Calculated properties

C7H3ClN2O2 (P-1) by rVV10 => mean atomic volume 12.1 Å³ per atom [experiment: volume = 12.91 Å³/atom (294 K, diffraction)]
Ta3NbO10 (P1), -3% uniaxial strain along [100] by DFT (r2SCAN) => mean atomic volume 11.9 Å³ per atom
PtCu3 (P4/nmm), +1.2% biaxial strain in the (001) plane by MEAM (force field) => mean atomic volume 12.8 Å³ per atom
MnAg8Cu2 (C2/m) by DFT (PBEsol) => mean atomic volume 15.5 Å³ per atom
CrPt5 (Pm) by DFT (r2SCAN) (remark: doubtful: it includes the strain energy of another functional's geometry) => E_form -0.14 eV atom⁻¹
Cr4TlGa (P4/nmm) by PET-OMat-S (machine-learned potential) (remark: doubtful: it relaxed to a cell whose proportions differ from the given one's by over 8%) => bulk modulus B0 49 GPa
Li2AgTaSeS3 (Cm), ordered Cm structure with 50% unlike-atom pairs by DFT (PBEsol) => E_form -0.70 eV atom⁻¹
K2NaYCl6 (R-3), (0001) biaxial strain, ε = +1.5% by DFT (PBEsol) => optical transition energy (median) 9.170 eV, strain energy per atom 0.837 meV/atom, average in-plane stress (tensile positive) 0.532 GPa
BaLi4Sb2 (R-3m), +6.75% [0001]/[11-20] shear strain by DFT (r2SCAN) => average nearest-neighbour interatomic distance 2.897 Å, shortest bond length from Li to its first coordination sphere 2.766 Å, longest Li–X distance (X = first-shell neighbor) 3.269 Å
PtNi4 (I4/m), (001) biaxial strain, ε = +0.8% by DFT (PBEsol) => density of states within about 0.2 eV of the Fermi energy 1.519 states/eV per atom, DOS spin polarization near EF -73.35 %, maximum local spin moment 0.637 μB, MAE (positive for easy axis) -0.344 meV/atom, magnetocrystalline anisotropy constant K (K > 0 for an easy axis) -4.803 MJ/m³, orbital magnetic moment of the most magnetic element 0.026 μB
PtIrNiSi3 (Pm) by DFT (r2SCAN) => density of states within about 0.4 eV of the Fermi energy 0.192 states/eV per atom
cubic hafnium(IV) nitride, (110) biaxial strain, ε = +1.5% by QSGW => theoretical band-gap energy 2.02 eV [experiment: unstrained Hf3N4 (cubic Th3P4 type, I-43d): band gap = 1.8 eV (nearly direct; spectroscopy combined with theory, soft X-ray spectroscopy)]
NbS2 (niobium disulphide), 2D sheet, in-plane uniaxial ε = +2%, ⊥ shortest lattice translation, other dimensions kept constant by GFN1-xTB (tight binding) (remark: without LO-TO splitting) => top zone-centre optical mode 348 1/cm
SrPd5Ge2 (Immm), at 12 GPa by rSCAN => theoretical band-gap energy 0.00 eV
FePt6Ni (P4/mmm) by DFT (PBEsol) => mean atomic volume 14.1 Å³ per atom
CdBiAsO5 (P-1), (001) biaxial strain, ε = +3% by DFT (PBEsol) => effective mass of electrons 1.15 m_e
ordered MoTe1.75Se0.25 (Cm), under biaxial strain of -3.6% in the (100) plane, other dimensions fixed by HSE06@PBE => theoretical band-gap energy 0.98 eV
Co8P8Te5Se3 (P1) by PET-OMAD-S (machine-learned potential) => mean atomic volume 15.7 Å³ per atom
PbCd4Se5 (I-4) by DFT-LDA => mean atomic volume 29.6 Å³ per atom
C4H6N6O3 (C2/c) by HSE06+D3 => shortest bond length from C to its first coordination sphere 1.290 Å, longest C–X distance (X = first-shell neighbor) 1.468 Å
Cs2RbKCd4P4 (C2/m), (010) biaxial strain, ε = +1% by DFT (r2SCAN) => longest Cd–X distance (X = first-shell neighbor) 2.576 Å, strain along the (010) plane normal -0.465 %
SrCuMnGe2 (I-4m2), +3% strain along the [001] axis, no transverse cell relaxation by DFT (PBEsol) => average nearest-neighbour interatomic distance 2.637 Å, shortest bond length from Mn to its first coordination sphere 2.476 Å, longest Mn–X distance (X = first-shell neighbor) 2.476 Å
Hg2Be4SeTe5 (P3m1) by DFT (PBEsol) => shear modulus (VRH average) 22.96 GPa, Hill-averaged Young's modulus 60.11 GPa, C11 80.22 GPa, C12 31.87 GPa, C13 34.70 GPa, C33 117.1 GPa
La2PdCuO6 (R-3), +1% biaxial strain in the (0001) plane by PBEsol+DMFT => largest local d moment surviving at long times in the paramagnet 0.813 μB, largest instantaneous d-electron local moment 1.118 μB